Simulation summary

Task: estimate the HSE06 result for Rh5Cu2 in Immm (+1.2% uniaxial strain along [001]).
Answer: atomic volume 13.2 Å^3/atom

Q: What does r2SCAN give for Ga7P4Sb3 in R3m, No. 160 (-0.75% biaxial strain in the (11-20) plane)?
A: The atomic volume is 23.5 Å^3/atom.

Q: What does r2SCAN give for CoAgCu2 in Pmm2, No. 25?
A: The atomic volume is 12.9 Å^3/atom.

Task: estimate the PBEsol result for PdCoNi6 in Pmm2.
Answer: atomic volume 11.0 Å^3/atom

Task: estimate the Stillinger-Weber (force field) result for Cd7STe6 in R3m.
Answer: atomic volume 32.6 Å^3/atom

Q: What does r2SCAN+D3(BJ) give for SbS2H in R3m?
A: The atomic volume is 15.8 Å^3/atom.

Q: What does MACE-MPA-0+D3(BJ) (machine-learned potential) give for RuO4 in C2/c, No. 15 (+0.75% uniaxial strain along [100])?
A: The atomic volume is 15.6 Å^3/atom.

Q: What does HSE06 give for Mg2HfGeO6 in R3, No. 146 (R3 order with 46% unlike pairs)?
A: The atomic volume is 10.5 Å^3/atom.

Task: estimate the PBEsol result for Ba3Al2O6 in I4/mmm.
Answer: atomic volume 14.5 Å^3/atom

Q: What does r2SCAN give for Ga2BiSb in P-4m2, No. 115 (P-4m2 order with 17% unlike pairs)?
A: The atomic volume is 30.4 Å^3/atom.

Q: What does rVV10 give for C12H4F4I2O2 in P-1, No. 2?
A: The atomic volume is 13.5 Å^3/atom.
Experimentally, C12H4F4I2O2 (P-1) has a volume of 14.75 Å³/atom (296 K, diffraction).

Task: estimate the PBEsol result for Mg2GaSbN4 in Pm, No. 6.
Answer: atomic volume 13.0 Å^3/atom

Q: What does TPSS give for Hf2TaGe2 in P4/mbm?
A: The atomic volume is 17.8 Å^3/atom.

Task: estimate the PET-OMat-S (machine-learned potential) result for H4MnAs3NS6 in R3, No. 146 (+2.25% biaxial strain in the (0001) plane).
Answer: atomic volume 19.1 Å^3/atom
When unstrained H4MnAs3NS6 (R3) is measured, the volume is 17.63 Å³/atom (93 K, diffraction).

Q: What does SevenNet-l3i5 (machine-learned potential) give for Ba2TiSnO6 in Fm-3m, No. 225 (-0.75% biaxial strain in the (001) plane)?
A: The atomic volume is 13.8 Å^3/atom.

Q: What does SevenNet-0 (machine-learned potential) give for BaZrN2 in R-3m, No. 166?
A: The atomic volume is 16.3 Å^3/atom.

Task: estimate the HSE06 result for CaHgSn in P63/mmc (remark: doubtful: it relaxed to a cell whose proportions differ from the given one's by over 8%).
Answer: atomic volume 27.5 Å^3/atom

Task: estimate the WC result for AlYCu2 in Fm-3m, No. 225.
Answer: atomic volume 16.2 Å^3/atom

Q: What does PET-OMat-S (machine-learned potential) give for Ba2BiVN4 in P4mm, No. 99 (at 8 GPa)?
A: The atomic volume is 17.1 Å^3/atom.

Q: What does GFN1-xTB (tight binding) give for Ru7Co in Fm-3m, No. 225?
A: The atomic volume is 13.6 Å^3/atom.

Q: What does rVV10 give for C4H5ClN2O4 in P21/c (at 1.5 GPa)?
A: The atomic volume is 9.4 Å^3/atom.
Experiment gives C4H5ClN2O4 (P21/c) at ambient pressure a volume of 10.63 Å³/atom (294 K, diffraction).

Task: estimate the PBEsol result for Au3Cu4In2 in C2/m, No. 12.
Answer: atomic volume 15.3 Å^3/atom

Task: estimate the PBEsol result for Y2Pt in Pnma, No. 62.
Answer: atomic volume 24.2 Å^3/atom

Q: What does SCAN+rVV10 give for ZrTaSTe3 in P3m1, No. 156?
A: The atomic volume is 26.5 Å^3/atom.

Q: What does PET-OMAD-S (machine-learned potential) give for CaLaY2Te4 in P2/m (-0.8% uniaxial strain along [001])?
A: The atomic volume is 29.6 Å^3/atom.

Q: What does PBEsol give for PtCu5Al in R3m, No. 160?
A: The atomic volume is 12.5 Å^3/atom.

Q: What does PET-MAD-S 1.6 (machine-learned potential) give for MgZrPd2 in Cmmm, No. 65 (remark: doubtful: it relaxed to a cell whose proportions differ from the given one's by over 8%)?
A: The atomic volume is 17.7 Å^3/atom.

Q: What does rVV10 give for SnReTe4 in C2/m, No. 12?
A: The atomic volume is 30.0 Å^3/atom.

Q: What does PBEsol give for Hf2ZrTiO8 in P-42m?
A: The atomic volume is 10.6 Å^3/atom.

Q: What does PBEsol give for PtIr2NiGe4 in Pm, No. 6?
A: The atomic volume is 15.1 Å^3/atom.

Q: What does r2SCAN give for Ti2InN MAX phase?
A: The atomic volume is 14.4 Å^3/atom.

Q: What does r2SCAN give for Hf3Sn in P63/mmc, No. 194?
A: The atomic volume is 21.5 Å^3/atom.